First-principles data

GFN1-xTB (tight binding) run on rhombohedral ordered Sn₀.₄₃₇₅Si₀.₅₆₂₅ (R3m), ε_biax = -3% in the (0001) plane finished: volume = 26 Å³/atom
PBEsol run on sinoite (N₂OSi₂), ε_biax = +2.4% in the (010) plane finished: volume = 12 Å³/atom; vs experimental value: unstrained N2OSi2 (Cmc21): volume 11.70 Å³/atom (diffraction)
PET-MAD-S 1.6 (machine-learned potential) run on orthorhombic HfNi₂Sn₂Ti (Pmn2₁), ε_biax = +1.5% in the (100) plane finished: volume = 18 Å³/atom
PBE run on tetragonal ordered Cd₀.₅Zn₀.₅S (P4̄m2), ε_biax = -4.5% in the (001) plane finished: volume = 22 Å³/atom
PBE run on cubic Al₄MgO₈Zn (F4̄3m), ε_biax = +2.25% in the (001) plane finished: volume = 10 Å³/atom
SCAN run on Sr3Zr2SnO9 (P4/mmm), at 3 GPa finished: volume = 14 Å³/atom
PBEsol run on monoclinic CdHgMg₂Te₄ (Cm), ε_biax = -0.75% in the (001) plane finished: volume = 34 Å³/atom
GFN1-xTB (tight binding) run on orthorhombic Co₃Ni₂Si₁₀ (Immm), ε_biax = +2% in the (001) plane finished: volume = 14 Å³/atom
PET-MAD-S 1.6 (machine-learned potential) run on BaSrO2 (R-3m) finished: volume = 19 Å³/atom
WC run on cubic GeTe (Fm-3m) finished: volume = 27 Å³/atom; vs experimental value: volume 26.81 Å³/atom (diffraction)
PBE run on rhombohedral CoFeLuO₄ (R3m) finished: volume = 12 Å³/atom
PBEsol run on In5SbAs4 (I-4m2) finished: volume = 29 Å³/atom
EAM (force field) run on Co5PdNi (Cm), -2% biaxial strain in the (001) plane finished: volume = 12 Å³/atom
MACE-MPA-0 (machine-learned potential) run on cubic Ag₂CoSn (F4̄3m) finished: volume = 17 Å³/atom
MACE-MPA-0+D3(BJ) (machine-learned potential) run on ZrTi3O8 (Cm) finished: volume = 13 Å³/atom
PBE run on tetragonal B₂CLuNi₂ (I4/mmm) finished: volume = 11 Å³/atom
r2SCAN run on monoclinic Ag₂CO₃ (C2/m), at 5 GPa finished: volume = 12 Å³/atom; vs experimental value: Ag2CO3 (P21/m) at ambient pressure: volume 12.57 Å³/atom (diffraction)
PET-MAD-S 1.6+D3(BJ) (machine-learned potential) run on InAl3P4 (R3m), -0.75% biaxial strain in the (10-10) plane finished: volume = 21 Å³/atom
PBEsol run on rhombohedral Cd₂SeTe₄Zn₃ (R3m), at 1.5 GPa finished: volume = 28 Å³/atom
PBEsol run on tetragonal BaO₆SrTi₂ (P4mm), ε_biax = -1.5% in the (001) plane finished: volume = 12 Å³/atom
PET-OMat-S (machine-learned potential) run on Sc3GaN4 (Cmmm) finished: volume = 11 Å³/atom
r2SCAN run on monoclinic As₂Ga₄N₃Sb₃ (Cm) finished: volume = 20 Å³/atom
PBEsol+U run on HfZr2TiSe8 (I-42m) finished: volume = 23 Å³/atom
PBEsol run on monoclinic ordered Cd₀.₇₅Zn₀.₂₅S (Cm), -2.4% uniaxial strain parallel to [100] finished: volume = 23 Å³/atom